CHGNet 0.3.0 (machine-learned potential) predicts that cubic potassium silver iron fluoride (K2AgFeF6) (Fm-3m) (uniaxial [111] strain of -2%) (remark: not the ground state) has a ΔE vs. the undeformed cell of 0.269 meV atom⁻¹ and a σ (uniaxial, tension positive) of -0.299 GPa.
PBE predicts that SrZrO3 (Imma) has a cell volume per atom of 14.1 Å³/atom. In the lab, SrZrO3 (Pnma) shows a volume of 13.79 Å³/atom (diffraction).
RPBE predicts that LiGaAsCl (I212121) (-1% biaxial strain in the (010) plane) has a ΔE vs. the undeformed cell of 0.532 meV atom⁻¹ and an average in-plane normal stress (+ tensile, − compressive) of -0.338 GPa.
rVV10 predicts that hexagonal AgGaSSe (P-6m2) has a ΔEf of -0.14 eV/atom.